{"formula": "monoclinic GeTiO4", "sg": "P2/c, No. 13", "case": "on the lattice of GeSiO4", "xc": "HSE06", "theoretical direct band gap [eV]": 4.782}
{"formula": "monoclinic Ge5C3", "sg": "Cm, No. 8", "case": "+2% biaxial strain in the (001) plane", "xc": "r2SCAN", "lowest zone-center optical phonon frequency (negative if imaginary) [cm^-1]": 81.67}
{"formula": "rhombohedral CaMgS2", "sg": "R-3m, No. 166", "xc": "PBEsol", "volume [Å³/atom]": 20}
{"formula": "Ga3AlP2Sb2", "sg": "R3m", "xc": "r2SCAN", "theoretical density [g/cc]": 4.576, "average nearest-neighbor distance [Å]": 2.459, "lattice constant a [Å]": 4.109, "cell length c [Å]": 40.32, "mean distance d_avg of the 4 nearest atoms from the Sb site [Å]": 2.593}
{"formula": "cubic Ir3RhIn4", "sg": "Im-3m, No. 229", "xc": "PET-OMAD-S (machine-learned potential)", "remark": "doubtful: the cell is unstable against strain in DFT", "bulk modulus B [GPa]": 178}
{"formula": "tetragonal Ba2InO3F", "sg": "P4/nmm, No. 129", "case": "+2% biaxial strain in the (001) plane", "xc": "DD-PBE0", "theoretical bandgap energy [eV]": 4.6, "experiment": "unstrained Ba2InO3F (P4/nmm): band gap = 4.28 eV (powder, diffuse reflectance)"}
{"formula": "orthorhombic NdGeBi", "sg": "Cmcm, No. 63", "xc": "PBEsol+U+D3(BJ)", "net magnetic moment μ [μB per atom]": 1.0}
{"formula": "Fr4ZnAs2", "sg": "R-3m", "case": "on the lattice of Fr4ZnP2", "xc": "rVV10", "remark": "doubtful: the gap is so narrow that the bands may be crossed or inverted", "theoretical direct band gap [eV]": 0.461}